[r²SCAN] Ba2SrRu3O9 in R-3m: length of lattice vector a = 5.696 Å, lattice constant c = 21.52 Å, theoretical density = 6.669 g cm⁻³, average nearest-neighbor distance = 2.155 Å, minimum first-shell distance around Sr = 2.848 Å, maximum distance from Sr to its first-shell neighbors = 2.885 Å
[HSE06+D3] beta-tellurium(IV) oxide in Pbca, uniaxial strain ε = +1.6% along [001]: length of lattice vector a = 5.430 Å, lattice constant b = 5.589 Å, lattice constant c = 12.55 Å, theoretical density = 5.569 g cm⁻³, average nearest-neighbor distance = 1.892 Å, minimum first-shell distance around O = 1.889 Å; vs lab value: TeO2 (Pbca): a = 5.464, b = 5.607, c = 12.035 Å (diffraction, on the paper's own axes); unstrained TeO2 (tellurite, Pbca): density 5.75 g/cm³ (X-ray)
[PBEsol] Mn3Fe4 in I4/mmm: length of lattice vector a = 2.763 Å, lattice constant c = 19.64 Å, theoretical density = 8.598 g cm⁻³, average nearest-neighbor distance = 2.393 Å
[rVV10] SbS in P-3m1: length of lattice vector a = 4.051 Å, lattice constant c = 22.34 Å, theoretical density = 4.828 g cm⁻³, average nearest-neighbor distance = 2.791 Å, minimum Sb–neighbor distance d_min = 2.719 Å
[r²SCAN] InGa3Sb2As2 in P3m1, +2.4% uniaxial strain along [1-100]: length of lattice vector a = 4.305 Å, lattice constant c = 14.01 Å, theoretical density = 5.385 g cm⁻³, average nearest-neighbor distance = 2.577 Å, minimum first-shell distance around Sb = 2.625 Å, maximum distance from Sb to its first-shell neighbors = 2.742 Å
[r²SCAN] HgCu2GeSe2Te2 in Amm2, uniaxial strain ε = +2.4% along [100]: length of lattice vector a = 8.707 Å, lattice constant b = 8.503 Å, lattice constant c = 11.30 Å, theoretical density = 6.461 g cm⁻³, average nearest-neighbor distance = 2.518 Å, minimum first-shell distance around Cu = 2.420 Å
[PBEsol] BaLaFe2O5 (barium lanthanum iron oxide) in P4/mmm, non-spin-polarized: length of lattice vector a = 3.831 Å, lattice constant c = 7.488 Å, theoretical density = 7.072 g cm⁻³, average nearest-neighbor distance = 2.060 Å
[r²SCAN] In2Cu3SnSb3 (indium copper tin antimonide) in Cm, uniaxial strain ε = +3% along [010]: length of lattice vector a = 14.51 Å, lattice constant b = 4.612 Å, lattice constant c = 6.479 Å, theoretical density = 7.439 g cm⁻³, average nearest-neighbor distance = 2.716 Å, minimum first-shell distance around Cu = 2.688 Å
[r²SCAN] W3MoCu2Al10 in P4/mmm, +1% biaxial strain in the (001) plane: length of lattice vector a = 5.366 Å, lattice constant c = 8.162 Å, theoretical density = 7.378 g cm⁻³, average nearest-neighbor distance = 2.683 Å, minimum first-shell distance around Cu = 2.683 Å, maximum distance from Cu to its first-shell neighbors = 2.720 Å
[PBEsol] Cu2Cd4S5O in C2/m, at p = 10 GPa: length of lattice vector a = 5.341 Å, lattice constant b = 13.67 Å, lattice constant c = 5.350 Å, theoretical density = 6.515 g cm⁻³, average nearest-neighbor distance = 2.256 Å, minimum first-shell distance around S = 2.224 Å
[r²SCAN] Fe-Ni-Sn compound Fe2NiSn3 in Cmmm: length of lattice vector a = 5.201 Å, lattice constant b = 9.387 Å, lattice constant c = 4.444 Å, theoretical density = 8.060 g cm⁻³, average nearest-neighbor distance = 2.633 Å
[r²SCAN] SnReTeS2Se in Cm, +1.5% biaxial strain parallel to (010): length of lattice vector a = 12.67 Å, lattice constant b = 7.033 Å, lattice constant c = 9.272 Å, theoretical density = 6.256 g cm⁻³, average nearest-neighbor distance = 2.487 Å, minimum first-shell distance around S = 2.335 Å
[r²SCAN] Hf4ScGaN2 (hafnium scandium gallium nitride) in P-6m2, uniaxial strain ε = +2% along [1-100]: length of lattice vector a = 3.267 Å, lattice constant c = 14.56 Å, theoretical density = 10.70 g cm⁻³, average nearest-neighbor distance = 2.432 Å, minimum first-shell distance around Hf = 2.215 Å, maximum distance from Hf to its first-shell neighbors = 2.304 Å
[PBEsol] GeSi5N8 in F-43m: length of lattice vector a = 7.821 Å, theoretical density = 4.513 g cm⁻³, average nearest-neighbor distance = 1.835 Å
[r²SCAN] Pt-Ni-Cu-Al compound Pt3Ni2CuAl6 in Cmmm, -0.75% biaxial strain parallel to (001): length of lattice vector a = 5.742 Å, lattice constant b = 17.34 Å, lattice constant c = 3.217 Å, theoretical density = 9.624 g cm⁻³, average nearest-neighbor distance = 2.581 Å, minimum first-shell distance around Ni = 2.564 Å
[PBEsol] FeCo3B4 (iron cobalt boride) in Pm, uniaxial strain ε = -0.75% along [010]: length of lattice vector a = 3.908 Å, lattice constant b = 3.004 Å, lattice constant c = 5.143 Å, theoretical density = 7.588 g cm⁻³, average nearest-neighbor distance = 1.950 Å, minimum first-shell distance around Fe = 2.083 Å
[r²SCAN] Pb7S3Se3Te in R3m, +1% biaxial strain parallel to (0001): length of lattice vector a = 4.386 Å, lattice constant c = 73.64 Å, theoretical density = 7.760 g cm⁻³, average nearest-neighbor distance = 3.059 Å, minimum first-shell distance around Te = 3.228 Å, maximum distance from Te to its first-shell neighbors = 3.228 Å
[r²SCAN] Ti-Rh compound Ti2Rh in I4/mmm, at p = 2.5 GPa: length of lattice vector a = 3.036 Å, lattice constant c = 9.755 Å, theoretical density = 7.335 g cm⁻³, average nearest-neighbor distance = 2.665 Å, minimum first-shell distance around Ti = 2.665 Å, maximum distance from Ti to its first-shell neighbors = 3.299 Å; vs lab value: Ti2Rh (MoSi2 type, I4/mmm) at ambient pressure: a = 3.06, c = 9.81 Å (alloy with 30 at.% Rh); Ti2Rh (phase not stated) at ambient pressure: density 6.76 g/cm³
[r²SCAN] La-Pd-Zn compound LaPdZn in Pnma, uniaxial strain ε = +2% along [001]: length of lattice vector a = 7.211 Å, lattice constant b = 4.346 Å, lattice constant c = 8.277 Å, theoretical density = 7.956 g cm⁻³, average nearest-neighbor distance = 2.793 Å, minimum first-shell distance around Zn = 2.695 Å
[PBEsol] Mn2Rh3Sb in P-3m1: length of lattice vector a = 4.341 Å, lattice constant c = 5.359 Å, theoretical density = 10.26 g cm⁻³, average nearest-neighbor distance = 2.619 Å, minimum first-shell distance around Mn = 2.600 Å, maximum distance from Mn to its first-shell neighbors = 3.108 Å
[HSE06] GeSiCSn in I2_12_12_1, uniaxial strain ε = +1% along [010]: length of lattice vector a = 5.146 Å, lattice constant b = 5.397 Å, lattice constant c = 10.29 Å, theoretical density = 5.378 g cm⁻³, average nearest-neighbor distance = 2.133 Å, minimum first-shell distance around C = 1.931 Å
[r²SCAN] Zr-Ti-Ir compound ZrTiIr in Imma, -1% biaxial strain parallel to (001): length of lattice vector a = 5.325 Å, lattice constant b = 5.459 Å, lattice constant c = 7.164 Å, theoretical density = 10.57 g cm⁻³, average nearest-neighbor distance = 2.735 Å, minimum first-shell distance around Ir = 2.616 Å
[r²SCAN] In3N2Sb in P31m, uniaxial strain ε = +1% along [0001]: length of lattice vector a = 6.731 Å, lattice constant c = 6.440 Å, theoretical density = 6.494 g cm⁻³, average nearest-neighbor distance = 2.291 Å, minimum first-shell distance around N = 2.145 Å, maximum distance from N to its first-shell neighbors = 2.336 Å
[PBEsol] FeCoSi in Pnma, at 10 GPa: length of lattice vector a = 4.756 Å, lattice constant b = 3.635 Å, lattice constant c = 6.906 Å, theoretical density = 7.947 g cm⁻³, average nearest-neighbor distance = 2.260 Å, minimum first-shell distance around Si = 2.248 Å; vs lab value: FeCoSi (Pnma): a = 4.942, b = 3.776, c = 7.172 Å (powder, Guinier X-ray diffraction, on the paper's own axes)
[HSE06] Al7PSb6 in I-4m2: length of lattice vector a = 4.292 Å, lattice constant c = 42.45 Å, theoretical density = 4.037 g cm⁻³, average nearest-neighbor distance = 2.616 Å
[r²SCAN+D3(BJ)] C2H6Cl5TaTe in Cmc2_1, at p = 3 GPa: length of lattice vector a = 7.755 Å, lattice constant b = 11.37 Å, lattice constant c = 10.23 Å, theoretical density = 3.800 g cm⁻³, average nearest-neighbor distance = 1.644 Å, minimum first-shell distance around H = 1.083 Å; vs lab value: C2H6Cl5TaTe (Cmc21): a = 8.023, b = 11.998, c = 10.752 Å (100 K, diffraction, on the paper's own axes)
[r²SCAN] TiFeO3 in R3c: length of lattice vector a = 5.105 Å, lattice constant c = 13.69 Å, theoretical density = 4.892 g cm⁻³, average nearest-neighbor distance = 1.928 Å; vs lab value: a = 5.124, c = 13.733 Å (LiNbO3-type, natural grains in shocked meteorite, electron diffraction), density 4.9 g/cm³ (wangdaodeite (LiNbO3 type))
[PBEsol] GaCrB2O6 in R-3, parallel magnetic moments: length of lattice vector a = 4.582 Å, lattice constant c = 14.17 Å, theoretical density = 4.628 g cm⁻³, average nearest-neighbor distance = 1.504 Å
[r²SCAN] Mg2AlSi2 in Immm, +0.8% uniaxial strain along [010]: length of lattice vector a = 3.952 Å, lattice constant b = 5.589 Å, lattice constant c = 8.168 Å, theoretical density = 2.425 g cm⁻³, average nearest-neighbor distance = 2.583 Å, minimum first-shell distance around Al = 2.559 Å
[r²SCAN] Pt-Ag-Cu-Al compound PtAgCuAl in Pmmm (remark: doubtful): length of lattice vector a = 3.553 Å
[r²SCAN] zirconium titanate in Pmmm, uniaxial strain ε = -1.2% along [010]: length of lattice vector a = 3.140 Å, lattice constant b = 6.609 Å, lattice constant c = 6.721 Å, theoretical density = 4.836 g cm⁻³, average nearest-neighbor distance = 2.003 Å, minimum first-shell distance around O = 1.940 Å; vs lab value: unstrained ZrTiO4 (orthorhombic, Pbcn): density 5.15 g/cm³ (theoretical density from unit cell)
[r²SCAN+rVV10] TaHf2S2Se4 in P3m1, uniaxial strain ε = -1.6% along [0001]: length of lattice vector a = 3.628 Å, lattice constant c = 18.05 Å, theoretical density = 7.410 g cm⁻³, average nearest-neighbor distance = 2.585 Å, minimum first-shell distance around S = 2.509 Å, maximum distance from S to its first-shell neighbors = 2.524 Å